Computed values

r²SCAN predicts that KPdBr3 (Pnma) has a volume of 27.7 Å³ per atom. r²SCAN predicts that RbBaCuO2 (Cmcm, No. 63) (no spin) has a volume of 20.7 Å³ per atom. GGA-PBEsol gives Bi2HgF8 (C2/m) a volume of 13.8 Å³ per atom. r2SCAN+rVV10 gives CsPaSe3 (P63/mmc) a volume of 35.7 Å³ per atom. HSE06 predicts that caesium perchlorate (I41/amd, No. 141) has a volume of 19.5 Å³ per atom. Experiment gives CsClO4 (F-43m) a volume of 21.01 Å³/atom (diffraction). r2SCAN+rVV10 predicts that CsSnSbSe3 (Cm, No. 8) has a volume of 34.7 Å³ per atom. r2SCANh predicts that K4ScCr2F12 (Fdd2, No. 43) has a volume of 14.9 Å³ per atom. r²SCAN predicts that NaPrTe2 (Fd-3m, No. 227) has a volume of 34.1 Å³ per atom. When it is measured, the volume is 33.19 Å³/atom (diffraction). r2SCAN+U gives MnTi(BO3)2 (R-3, No. 148) a volume of 9.6 Å³ per atom. r2SCANh predicts that ZnAl2SnN4 (I-4, No. 82) has a volume of 11.7 Å³ per atom. r²SCAN predicts that LiMoF6 (R-3) has a volume of 12.8 Å³ per atom. r2SCAN+rVV10 predicts that SrPbBr4 (P21, No. 4) has a volume of 33.0 Å³ per atom.